| formula | space group | system | method | remark | result | measured |
|---|---|---|---|---|---|---|
| Ca2CuO3 | Immm | - | PET-OMAD-S (machine-learned potential) | - | volume 12.2 Å3/atom | volume 12.56 Å³/atom (diffraction) |
| rhombohedral BiSbAs₂ | R3m, rhombohedral | - | rVV10 | - | lowest optical-branch frequency at the BZ center (negative for an imaginary mode) 37.85 cm^-1 | - |
| TaPt | P4/mmm | - | LDA | - | N(E) within ~0.2 eV of EF 0.546 states/eV per atom; ⟨vF⟩ 6.436 10⁵ m/s | - |
| hexagonal InGaAlP₃ | P6₃mc, hexagonal | - | r²SCAN | - | electron band mass 0.32 m_e | - |
| TaGa2Al | I4/mmm | - | PET-OMat-S (machine-learned potential) | - | lowest optical-branch frequency at the BZ center (negative for an imaginary mode) 120.4 cm^-1 | - |
| Na3Mg2BiO6 | C2/m | - | PBEsol | - | volume 11.6 Å3/atom | - |
| tetragonal Mg₅CdPt₄Au₂ | I4/mmm, tetragonal | external pressure of 15 GPa | HSE06 | without LO-TO splitting | maximum zone-center phonon frequency (no LO-TO splitting) 363 cm^-1 | - |
| orthorhombic CaAuAg | Imm2, orthorhombic | - | HSE06 | - | lowest optical-branch frequency at the BZ center (negative for an imaginary mode) 49.23 cm^-1 | - |
| orthorhombic InAu₂Sb | Pmmm, orthorhombic | - | PBEsol+SOC | - | ⟨vF⟩ 9.567 10⁵ m/s | - |
| cubic NbNiCuAl | F4̄3m, cubic | - | PET-OMAD-S (machine-learned potential) | - | polycrystalline longitudinal elastic wave velocity vl 5.378 km/s; isotropic aggregate VS 2.358 km/s; Debye temperature from elastic constants 333.9 K | - |
| orthorhombic Ba₄SiGeO₈ | Pmn2₁, orthorhombic | external pressure of 16 GPa | PBEsol | - | lowest optical-branch frequency at the BZ center (negative for an imaginary mode) 69.88 cm^-1 | - |
| tetragonal InGe | P4/mmm, tetragonal | - | AM05 | - | N(E) within ~0.2 eV of EF 0.477 states/eV per atom; ⟨vF⟩ 12.45 10⁵ m/s | - |
| tetragonal NaAlSnS₄ | I4̄, tetragonal | - | SevenNet-l3i5 (machine-learned potential) | - | incompressibility 22 GPa | - |
| orthorhombic Li₂BaSrP₂ | Imm2, orthorhombic | - | LDA | - | polycrystalline longitudinal elastic wave velocity vl 5.113 km/s; isotropic aggregate VS 3.116 km/s; Debye temperature from elastic constants 362.4 K | - |
| rhombohedral BaLa₂Ru | R3m, rhombohedral | - | PBEsol | - | a-axis lattice constant 4.157 Å; c-axis lattice parameter 29.09 Å; calculated density 5.905 g cm⁻³; mean distance to the closest neighbouring atom 3.129 Å | - |
| rhombohedral LaLiSTe | R3̄m, rhombohedral | under biaxial strain of +1.5% in the (101̄0) plane, other dimensions fixed | SevenNet-0 (machine-learned potential) | without LO-TO splitting | maximum zone-center phonon frequency (no LO-TO splitting) 260 cm^-1 | - |
| cubic LiHfRhGe | F4̄3m, cubic | - | WC | - | computed lowest direct bandgap 1.961 eV | - |
| rhombohedral GaB₄P₅ | R3m, rhombohedral | - | r²SCAN | - | N(E) within ~0.2 eV of EF 0.066 states/eV per atom | - |
| rhombohedral MgBiO₃ | R3̄, rhombohedral | +1% equibiaxial strain in (101̄0) | r2SCAN+D4 | - | computed bandgap energy 1.11 eV | - |
| trigonal InGa₅PAs₅ | P3m1, trigonal | - | r²SCAN | - | a-axis lattice constant 4.017 Å; c-axis lattice parameter 19.95 Å; calculated density 5.175 g cm⁻³; mean distance to the closest neighbouring atom 2.450 Å | - |
| monoclinic VZn₅ | P2/m, monoclinic | keeping the ZrZn₅ lattice | PBEsol | - | lowest optical-branch frequency at the BZ center (negative for an imaginary mode) 92.98 cm^-1 | - |
| CuAlSSe | I212121 | - | HSE06 | - | computed bandgap energy 2.66 eV | - |
| InGa5P5Sb | P3m1 | on the lattice of InGa5As5Sb | PBEsol | without LO-TO splitting | maximum zone-center phonon frequency (no LO-TO splitting) 330 cm^-1 | - |
| PtCuGa4 | P4/mmm | - | PET-OMat-S (machine-learned potential) | - | formation enthalpy -0.34 eV per atom | - |